In the lab, ZrSiO4 (I41/amd) shows a band gap of 7.1 eV (estimate from synchrotron-excited luminescence spectra). DSH predicts that zircon (ZrSiO4) has a calculated max. energy gap near EF of 7.829 eV and a calculated E_gap (HOMO-LUMO) of 7.829 eV. HSE06 gives the V_Si^{0} defect (next to 2 Mo, 5 Si and 3 Ta) in orthorhombic Mo2Nb2TaSi10 (space group Fmmm) (cell size N_atoms = 45) a N(E) within ~0.4 eV of EF of 0.274 states/eV per atom. r2SCAN predicts that the (10-10) surface of Hf6PtTe2 (space group P-62m) (6.6 Å film) has an electron work function of 3.92 eV. rVV10 gives the V_Se^{0} defect (site 2 of 8) in trigonal SnTi2TaSe8 (space group P3m1) (36-atom supercell, referenced to the pure elements) a formation energy E_f of 0.69 eV. r2SCAN gives Cu2Co2Cl6IBr (space group P1) a net spin moment of 0.67 μ_B/atom. WC gives a thin (110)-oriented layer of AgAuYMg (ca. 7 Å thick) an electron work function of 3.49 eV. PBEsol gives the Zr_Hf defect (site 1 of 2) in rhombohedral ordered Hf0.375Ti0.625N (space group R-3m) (doped with 11.1% zirconium) a N(E) within ~0.4 eV of EF of 0.373 states/eV per atom. PBEsol predicts that cubic NiIrZrHf (space group F-43m) has a volume of 16.6 A^3/atom. PBEsol predicts that the Cd_Pd defect in tetragonal Ag3PdLa4 (space group P4/mmm) (sublattice concentration 1/4) has a substitutional energy of 0.73 eV. r2SCAN predicts that the Zn_Ga defect in monoclinic Ga2Si2O7 (space group C2/m) (sublattice concentration 1/8) has a length of lattice vector a of 6.396 angstrom, a lattice parameter b of 8.039 angstrom, a unit-cell edge length c of 4.663 angstrom, an average bond length at the dopant site (6 nearest neighbors) of 2.247 angstrom and a ΔV/V (per-atom volumes) of 0.909 %. PET-OMat-S (machine-learned potential) gives the Ge_Sb defect (site 1 of 6) in monoclinic Ga4In3AsSb6 (space group Cm) (sublattice concentration 1/18) a substitutional energy of 0.46 eV. TM gives hexagonal SnAu2Ba2As (space group P-6m2) (remark: doubtful: it includes the strain energy of another functional's geometry) an E_form of -0.77 eV atom⁻¹. PBEsol predicts that tetragonal Ag5Au (110) (space group P4/mmm) (thickness t = 8.1 Å) has an electron work function of 4.47 eV. MACE-MPA-0 (machine-learned potential) gives trigonal RuSrBa2Sb2O6 (space group P-3m1) a bulk modulus K of 66 GPa. PBEsol predicts that Ni substituting for Au in Ti2VAu (space group P4/mmm) (1 in 8) has a substitutional energy of 0.47 eV. HSE06 gives trigonal TiLiRb2Cl6 (10-10) (space group P-3m1) (thickness t = 6.0 Å) (remark: doubtful: the cells may differ in a second way, such as a distortion that only some of them made, so their differences needn't come from the stated change) a smallest interatomic separation of 2.393 angstrom.